According to LDA, a sheet of HfSeTe has a work function of 5.0 eV. According to r2SCAN, As incorporated on the Se sublattice in a sheet of FeSe (25% As doping) (remark: doubtful) has a work function of 4.7 eV. At the PBE level, L12 Fe$_3$Ge (111) (4.2-Å-thick slab) shows a work function of 4.6 eV. At the PBE level, C49-TiSi$_2$ (001) (3.6-Å-thick slab) shows a work function of 4.3 eV. Experiment gives TiSi2 (Fddd) a work function of 4 eV. At the PBE level, PtNiGe$_2$ (010) in P2$_1$/m (7.2-Å-thick slab) shows a work function of 4.7 eV. According to PBE, ordered Sc$_{0.6}$In$_{0.4}$N (100) in C2/m (13.8-Å-thick slab) has a work function of 5.1 eV. According to SCAN, a two-dimensional (2D) nanosheet of NbSe$_2$ in P6$_3$/mmc (1 monolayer) has a work function of 5.6 eV. Measurements on NbSe2 (P63/mmc) find a work function of 5.9 eV. According to PBEsol, Hf$_6$Al$_2$CN (110) in C2/m (9.5-Å-thick slab) has a work function of 3.4 eV.